* NiTi3S6 (R-3): r²SCAN volume 16.9 Å³/atom; vs lab value: volume 16.95 Å³/atom (diffraction)
* EuLiP (P63/mmc): HSE density of states within about 0.2 eV of the Fermi level 0.019 states/eV per atom, largest spin moment on one atom 6.703 μB
* SrGaSiH (P3m1), -1.2% biaxial strain in the (10-10) plane: r²SCAN (remark: doubtful) hole mass (harmonic mean over directions) 0.930 m_e
* CdMnSn (P4/nmm): HSEsol (remark: not the ground state) volume 21.4 Å³/atom
* InNi2Pt (I-4m2): r²SCAN density 12.68 g/cm³, mean distance to the nearest neighbour 2.699 Å, lattice constant a 3.839 Å, lattice constant c 7.591 Å, mean distance from the In site to its 12 nearest neighbours 2.705 Å
* GaCoRuTa (P-42m): MACE-MPA-0 (machine-learned potential) volume 14.0 Å³/atom
* Hg4PbS5 (I4/mmm): SCAN density of states within about 0.2 eV of the Fermi level 0.289 states/eV per atom
* AlGa2NP2 (P3m1): SevenNet-0 (machine-learned potential) volume 18.0 Å³/atom
* ZnCdMg2O4 (P3m1), +2.4% (0001) biaxial strain, out-of-plane dimension fixed: vdW-DF-cx (remark: doubtful: the differences between the cells may be largely numerical noise or rounding) mean electron mass 0.23 m_e
* Si13C (Imm2): LDA (remark: doubtful: it includes the strain energy of another functional's geometry) energy of formation 0.09 eV/atom
* A15 AuZr3 (Pm-3n): rev-vdW-DF2 density of states within about 0.2 eV of the Fermi level 1.116 states/eV per atom
* C4H6Cl10Ge4 (P-1): r²SCAN+D3(BJ) (remark: doubtful) mean electron mass 1.81 m_e
* Zr5Ta (P-62m): LAK (remark: doubtful: it includes the strain energy of another functional's geometry) energy of formation 0.12 eV/atom
* ZrAgGe2 (P4/nmm): LDA volume 17.2 Å³/atom
* AlGa (R-3m), -1.5% biaxial strain in the (0001) plane, other dimensions held: AM05 density of states within about 0.2 eV of the Fermi level 0.389 states/eV per atom, mean Fermi velocity 14.22 10⁵ m/s
* PtLuSi (I4_1md): MACE-MPA-0 (machine-learned potential) energy of formation -1.14 eV/atom